Cu3Ge (space group Pm-3m) / DFT-PBE / density: 8.407 g/cm³ / mean distance to the nearest neighbour: 2.639 Å / lattice constant a: 3.732 Å / mean distance from the Cu site to its 12 nearest neighbours: 2.639 Å
RbLiS (space group #129) / DFT-PBEsol / density: 3.019 g/cm³ / mean distance to the nearest neighbour: 2.776 Å / lattice constant a: 4.363 Å / lattice constant c: 7.192 Å / mean distance from the Li site to its 4 nearest neighbours: 2.525 Å [experimental value: a = 4.424 Å (X-ray diffraction)]
ferric iodide (space group #193) / rev-vdW-DF2 / density: 5.797 g/cm³ / mean distance to the nearest neighbour: 2.614 Å / lattice constant a: 6.807 Å / lattice constant c: 6.232 Å / mean distance from the I site to its 2 nearest neighbours: 2.614 Å
Cu6InBi (space group #25) / DFT (r2SCAN) / density: 9.807 g/cm³ / mean distance to the nearest neighbour: 2.581 Å / lattice constant a: 4.242 Å / lattice constant b: 5.520 Å / lattice constant c: 5.098 Å / mean distance from the In site to its 12 nearest neighbours: 2.796 Å
Ti2ZrN3 (space group #10) / DFT (r2SCAN) / density: 6.059 g/cm³ / mean distance to the nearest neighbour: 2.158 Å / lattice constant a: 5.357 Å / lattice constant b: 3.094 Å / lattice constant c: 7.572 Å / β of the conventional cell: 90.12 °
GaAlSb2 (space group #8) / DFT (LDA) / density: 5.035 g/cm³ / mean distance to the nearest neighbour: 2.624 Å / lattice constant a: 22.25 Å / lattice constant b: 4.286 Å / lattice constant c: 7.060 Å / β of the conventional cell: 90.00 °
Ni3Cu (space group #139) / DFT-PBE / density: 8.942 g/cm³ / mean distance to the nearest neighbour: 2.504 Å / lattice constant a: 3.549 Å / lattice constant c: 7.064 Å / mean distance from the Ni site to its 12 nearest neighbours: 2.506 Å
Nb4CN3 (space group #156), P3m1 order with 12% unlike pairs / DFT (r2SCAN) / density: 7.987 g/cm³ / mean distance to the nearest neighbour: 2.195 Å / lattice constant a: 3.117 Å / lattice constant c: 21.04 Å
LiO4I (space group #88) / DFT-PBE / density: 3.664 g/cm³ / lattice constant a: 4.711 Å / mean distance from the Li site to its 8 nearest neighbours: 2.693 Å
chalcopyrite copper gallium disulfide (space group #122), started as Cc / DFT-PBE / density: 4.271 g/cm³ / mean distance to the nearest neighbour: 2.316 Å / lattice constant a: 5.373 Å / lattice constant c: 10.63 Å / shortest distance from Cu to another atom: 2.314 Å [experimental value: density 4.35 g/cm³ (chalcopyrite), a = 5.36, c = 10.49 Å (chalcopyrite, 298 K)]
STO (space group #160) / DFT-PBE / density: 4.939 g/cm³ / mean distance to the nearest neighbour: 2.062 Å / lattice constant a: 5.582 Å / lattice constant c: 6.858 Å / shortest distance from Ti to another atom: 1.902 Å [experimental value: SrTiO3 (perovskite, cubic, Pm-3m): density 5.116 g/cm³ (298 K, X-ray)]
chalcopyrite lithium indium sulfide (space group #122) / DFT (r2SCAN) / density: 3.389 g/cm³ / mean distance to the nearest neighbour: 2.446 Å / lattice constant a: 5.699 Å / lattice constant c: 11.22 Å / mean distance from the S site to its 4 nearest neighbours: 2.455 Å [experimental value: LiInS2 (orthorhombic, Pna21): density 3.54 g/cm³]
ScAl3O6 (space group #146) / DFT-PBEsol / density: 3.986 g/cm³ / mean distance to the nearest neighbour: 1.888 Å / lattice constant a: 4.921 Å / lattice constant c: 13.22 Å / mean distance from the Al site to its 6 nearest neighbours: 1.930 Å
ReWSe2Te2 (space group #187) / rev-vdW-DF2 / density: 9.336 g/cm³ / mean distance to the nearest neighbour: 2.631 Å / lattice constant a: 3.482 Å / lattice constant c: 13.27 Å / mean distance from the Re site to its 6 nearest neighbours: 2.534 Å
zinc-blende HfC (space group F-43m) / DFT-PBE / density: 9.880 g/cm³ / mean distance to the nearest neighbour: 2.183 Å / lattice constant a: 5.041 Å / shortest distance from Hf to another atom: 2.183 Å [experimental value: HfC (cubic, Fm-3m): density 12.76 g/cm³ (theoretical (fully dense))]
ThOS (space group P4/nmm) / DFT-PBEsol / density: 8.965 g/cm³ / mean distance to the nearest neighbour: 2.565 Å / lattice constant a: 3.936 Å / lattice constant c: 6.696 Å / mean distance from the S site to its 13 nearest neighbours: 3.133 Å [experimental value: density 8.78 g/cm³ (tetragonal), a = 3.963, c = 6.747 Å (tetragonal)]